First-principles data

DFT-PBEsol predicts that Cs₃SO₄F in I4/mcm has a computed smallest direct gap of 5.306 eV.

hybrid DFT (HSE06) predicts that thortveitite-type magnesium pyroarsenate in C2/m (-1% [010] uniaxial strain) has a computed smallest direct gap of 5.414 eV, a hole mass (harmonic mean over directions) of 1.298 m_e and a median energy of the optical transitions of 12.63 eV.

hybrid DFT (HSE06) gives Cu₂SiSe₃ in P2₁/c (+1.5% equibiaxial strain in (001), other strain components zero) a computed smallest direct gap of 2.040 eV.

r2SCAN+D3(BJ) predicts that BSb in P42/mnm (+3.6% shear strain between [110] and [001]) has a computed smallest direct gap of 0.863 eV.

HSE06+D3(BJ) gives Ag₂HfCl₆ in R-3 a computed smallest direct gap of 4.711 eV.

ωB97X predicts that Ca₂UP₂O₁₀ in C2/m has a computed smallest direct gap of 9.671 eV.

When unstrained Hf3N4 (I-43d) is measured, the band gap is 1.8 eV (at an unstated temperature, by x-ray absorption and emission). vdW-DF-cx gives cubic Hf3N4 in I-43d (-1.5% biaxial strain in the (110) plane) a computed smallest direct gap of 0.935 eV.

hybrid DFT (HSE06) gives Ag₂YGaGeO₆ in C2 (external pressure of 3 GPa) a computed smallest direct gap of 2.949 eV and a hole mass (harmonic mean over directions) of 1.601 m_e.